Formula & Symmetry & Case & experiment & Method & Remark & Result \\
\hline
ordered Sn$_{0.1}$Ge$_{0.3}$Si$_{0.6}$ & Imm2, No. 44 & ε$_{biax}$ = -1.5% in the (100) plane & - & BEEF-vdW & - & V/N 22.2 Å3/atom \\
TiGeN$_2$O & Cc, No. 9 & - & - & DFT-HSE06 & - & theoretical minimum direct energy gap 4.077 eV \\
ordered Sn$_{0.5}$Ge$_{0.5}$ & P4/nmm, No. 129 & - & - & DFT-HSE06 & doubtful: it includes the strain energy of another functional's geometry & formation enthalpy 0.33 eV/atom \\
NiV$_4$ & C2/m, No. 12 & ε$_{biax}$ = -1.5% in the (001) plane & - & DFT (LDA) & - & density of states N(E) averaged over approximately E$_F$ ± 0.2 eV 1.224 states/eV per atom \\
Y2MoO6 & I-42m & - & Y2MoO6 (C2/c): volume 12.70 Å³/atom (diffraction) & PET-OMat-S (machine-learned potential) & - & V/N 14.4 Å3/atom \\
Al$_5$Rh$_4$Ru & P4/mmm, No. 123 & - & - & DFT (LDA) & - & formation enthalpy -1.05 eV/atom \\
Pb5SnS2Te4 & Pm & -3.6% biaxial strain in the (100) plane, other dimensions held & - & DFT-r2SCAN & - & lowest optical-branch frequency at the BZ center (negative for an imaginary mode) 32.95 1/cm \\
Pd$_2$TaHf$_3$Si$_4$ & Cm, No. 8 & - & - & DFT-PBEsol & - & density of states N(E) averaged over approximately E$_F$ ± 0.4 eV 0.474 states/eV per atom; modulus of rigidity (Hill average) 104.4 GPa; Hill Young's modulus E$_H$ 263.5 GPa; maximum zone-centre phonon frequency ω$_{max}$ of the modelled cell 488.5 1/cm; mixing energy relative to Hf$_2$PdSi$_2$ and Ta$_2$PdSi$_2$ in the Immm structure -4.171 meV per atom; Poisson's ratio (Voigt–Reuss–Hill average) 0.262 \\
Zn$_2$BeTe$_3$ & P3m1, No. 156 & 2 GPa & - & DFT-r2SCAN & - & theoretical E$_{gap}$ 2.30 eV \\
GaNb$_4$GeC$_2$ & P$\bar{6}$m2, No. 187 & - & - & DFT-r2SCAN & - & density of states N(E) averaged over approximately E$_F$ ± 0.2 eV 0.369 states/eV per atom \\
NbHfSi$_4$C$_6$ & Cm, No. 8 & - & - & SCAN+rVV10 & doubtful: it includes the strain energy of another functional's geometry & formation enthalpy -0.07 eV/atom \\
CoGe$_2$ & Cmce, No. 64 & +3.6% shear, axes [001] and [100] & - & CHGNet 0.3.0 (machine-learned potential) & - & lowest optical-branch frequency at the BZ center (negative for an imaginary mode) 45.69 1/cm \\